- wurtzite MgO (P63mc), under uniaxial strain of -2.4% in the [1-100] direction: SCAN computed Eg^dir 4.300 eV; vs experiment: unstrained MgO (rock-salt, Fm-3m): band gap = 7.8 eV (approximate)
- cubic SnTiBa2O6 (Fm-3m): GGA-PBEsol computed Eg^dir 3.018 eV
- rhombohedral CuAgCl2 (R3m): GGA-PBEsol computed Eg^dir 0.595 eV
- tetragonal ZnMgO2 (P4mm), under uniaxial strain of +0.75% in the [001] direction: HSE06@PBE computed Eg^dir 4.568 eV; vs experiment: ZnMgO2 (alloy, P63mc): band gap = 4.5 eV (film)
- Ga2AlSb3 (Imm2), at 1.5 GPa: PBE0@PBE computed Eg^dir 1.644 eV
- cubic AlLaO3: HSE06@PBE computed Eg^dir 5.338 eV; vs experiment: AlLaO3 (perovskite, R-3c): band gap = 5.6 eV
- trigonal AgKBr2 (P-3m1): r²SCAN computed Eg^dir 2.925 eV
- TlI, nanosheet, isotropic in-plane strain of +4.5%: r²SCAN computed Eg^dir 3.370 eV
- tetragonal PbCu2GeS4 (I-4), (001) biaxial strain, ε = -1.2%: HSE computed Eg^dir 2.076 eV; vs experiment: unstrained PbCu2GeS4 (P31): smallest direct gap = 1.78 eV (powder, diffuse reflectance)
- rhombohedral CdSnTe2 (R3m): HSE06@PBE (remark: doubtful: the gap is so narrow that the bands may be crossed or inverted) computed Eg^dir 0.184 eV
- As2S3, nanosheet, in the As2Se3 lattice: PBE+D3(BJ) computed Eg^dir 0.811 eV
- antifluorite K2O: TASK computed Eg^dir 4.876 eV